Calculated properties

Calculations on As4 Ga1 In4 P1 (space group R3m) with PET-OMat-S (machine-learned potential) yield a lowest Γ-point phonon frequency excluding acoustic modes (imaginary reported as negative) of 33.39 cm⁻¹.

With HSE12s, we obtain for MgYFe4 (space group F-43m) (remark: doubtful; without LO-TO splitting) a highest optical phonon frequency at Γ of 233 cm⁻¹.

With GGA-PBEsol, we obtain for VRh intermetallic (space group P2/m) a calculated band gap of 0.00 eV.

Calculations on the yttrium zirconium tin carbide YZrSnC (space group P6̄m2) with GGA-PBEsol yield a N(E) within ~0.2 eV of EF of 0.297 states/eV per atom, a GH of 70.71 GPa, an isotropic Young's modulus in the Voigt–Reuss–Hill (VRH) scheme of 174.8 GPa, a single-crystal elastic constant C11 of 208.5 GPa, a single-crystal elastic constant C12 of 61.86 GPa and a single-crystal elastic constant C13 of 61.34 GPa.

Calculations on Pt₃Ag₂Cu intermetallic (space group P3̄m1) (uniaxial strain ε = -2% along [112̄0]) with HSE yield a volume per atom of 15.1 Å³/atom.

Calculations on Al4 Ga2 N5 P1 (space group P3m1) with r²SCAN yield a lattice parameter a of 3.233 angstrom, a c lattice constant of 15.97 angstrom, a D_calc of 4.003 g/cm^3 and a ⟨dNN⟩ of 1.935 angstrom.

With rev-vdW-DF2, we obtain for orthorhombic SiS₂ (uniaxial strain ε = -1.5% along [100]) a volume per atom of 24.0 Å³/atom. In experiments on unstrained SiS2 (Ibam), the volume is 24.65 Å³/atom (diffraction).

With GGA-PBEsol, we obtain for the sodium bismuth sulfide NaBiS₂ (space group R3̄m) (lattice fixed to that of NaDyS₂) a lowest Γ-point phonon frequency excluding acoustic modes (imaginary reported as negative) of 104.8 cm⁻¹.

Calculations on Cu3Au-type PtNi₃ (-2% biaxial strain parallel to (110)) with r²SCAN yield a net magnetic moment μ of 0.70 μB per atom. Experiment gives unstrained PtNi3 (Cu3Au type (L1_2), ordered, Pm-3m) a saturation moment per atom of 0.38 μB (annealed, ordered; extrapolated to 0 K).

With r2SCANh, we obtain for the gadolinium gallium oxide Gd₃GaO₆ (space group R3) a largest local magnetic moment (spin contribution) of 6.944 Bohr magnetons and a Ga₂O₃–Gd₂O₃ mixing energy (R3̄c endmembers as reference) of 67.96 meV/atom.

With GGA-PBEsol, we obtain for YNiGa₂ intermetallic (space group R3̄m) an elastic Debye temperature θD of 355.5 K.

Calculations on the yttrium tantalum arsenide YTaAs (space group I4/mmm) (+2.25% biaxial strain parallel to (001)) with r2SCAN+SOC yield a volume per atom of 21.0 Å³/atom.

Calculations on Cl4 O1 Os1 Tl1 (space group C2/m) (+3% biaxial strain parallel to (100)) with r2SCAN+rVV10 (remark: without LO-TO splitting) yield a highest optical phonon frequency at Γ of 581 cm⁻¹.

Calculations on AgRhSnS4 (space group Imma) with GGA-PBEsol yield a vt (polycrystal) of 2.487 km s⁻¹ and an elastic Debye temperature θD of 307.2 K.

Calculations on Ba2 Ca2 O2 Se1 Te1 (space group P3m1) with GGA-PBEsol yield a lowest Γ-point phonon frequency excluding acoustic modes (imaginary reported as negative) of 48.29 cm⁻¹, an ε∞ (isotropic average) of 4.559, a directionally averaged long-wavelength refractive index of 2.135 and a birefringence Δn (ne − no) of -0.030.

Calculations on the tungsten aluminum germanide W₄AlGe (space group I422) with SCAN+rVV10 yield a ΔHf of 0.22 eV per atom.